First-principles data

rMS-RPBEl predicts that a TiW<sub>2</sub>Mn(110) slab in F-43m (slab thickness = 10.8 Å) has an electronic DOS in a window of about ±0.2 eV centered on the Fermi energy of 0.848 states/eV per atom, a spin polarization near E<sub>F</sub> of -3.53 % and a maximum site-projected spin moment of 2.920 μ_B. DD-RSH-CAM predicts that Au<sub>4</sub>In<sub>4</sub>TeSe<sub>7</sub> in Pm has a calculated electronic band gap of 2.41 eV. PET-MAD-S 1.6 (machine-learned potential) predicts that AuGa in Pnma has an average volume per atom of 17.8 Å3/atom. Experiment gives it a volume of 17.14 Å³/atom (diffraction). PBEsol predicts that Hg substituting for Al (site 1 of 2) in D022 TaAl3 in I4/mmm (1 in 27) has an electronic DOS in a window of about ±0.4 eV centered on the Fermi energy of 0.211 states/eV per atom. mBJ predicts that In<sub>3</sub>AlP<sub>2</sub>As<sub>2</sub> in Cmm2 has a hole eff. mass (directional harmonic avg.) of 0.269 m_e. HSE06 predicts that a Nb<sub>Fe</sub> center in L12 Fe<sub>3</sub>Ge (site fraction 1/24) has an electronic DOS in a window of about ±0.4 eV centered on the Fermi energy of 0.316 states/eV per atom, a spin polarization near E<sub>F</sub> of -35.71 %, a net spin magnetic moment per cell of 63.87 μ_B and a maximum site-projected spin moment of 3.066 μ_B. r²SCAN gives the (010) surface of InGa3PAs3 in P1 (8.1 Å film) a CBM depth below vacuum of 3.88 eV. MACE-MPA-0 (machine-learned potential) gives the (111) surface of USn3 in Pm-3m (10.5 Å film) (remark: not the ground state) a surface formation energy of 0.69 J/m2. HSE06 gives TiTaCu in P4/nmm an electronic DOS in a window of about ±0.2 eV centered on the Fermi energy of 0.738 states/eV per atom. SOGGA gives a neutral Sb-on-Ga antisite (4-fold site) in Sr2Pt4Ga3Sb in P-4m2 (30-atom cell) an electronic DOS in a window of about ±0.4 eV centered on the Fermi energy of 0.420 states/eV per atom. GAM predicts that Zn<sub>25</sub>Fe<sub>2</sub>Se<sub>27</sub> in I-4m2 (pair arrangement: intermediate) (remark: doubtful: it includes the strain energy of another functional's geometry) has a pair binding energy (negative = bound) of -0.040 eV. PBEsol gives a neutral O vacancy (4-fold site) in Sr2BiNbO6 in R3 (30-atom cell) a strong-absorption onset (α = 10 μm⁻¹) of 3.056 eV, a R at 589 nm of 18.84 %, a n at 589 nm of 2.464, an imaginary part of the refractive index at 589 nm of 0.380, a n at 193 nm of 1.856 and an imaginary part of the refractive index at 193 nm of 1.343. r²SCAN gives Mn<sub>2</sub>CoRh<sub>5</sub>Al<sub>8</sub> in I4/mmm (remark: doubtful: it includes the strain energy of another functional's geometry) a formation energy referenced to the P4/mmm phases of MnCo<sub>3</sub>Al<sub>4</sub> and MnRh<sub>3</sub>Al<sub>4</sub> of 8.862 meV/atom. HISS predicts that a (001)-oriented film of NbRh (about 11 Å thick, with vanadium in place of the outermost niobium) has a net magnetization of 0.44 μB per atom. TPSS predicts that a Na<sub>Rh</sub> center in CsCl-type RhIn (site fraction 1/16) has an electronic DOS in a window of about ±0.4 eV centered on the Fermi energy of 0.473 states/eV per atom. SOGGA gives Pt<sub>9</sub>Ag<sub>5</sub>Au in Cm (remark: doubtful: it includes the strain energy of another functional's geometry) a ΔE<sub>f</sub> of -0.01 eV atom⁻¹.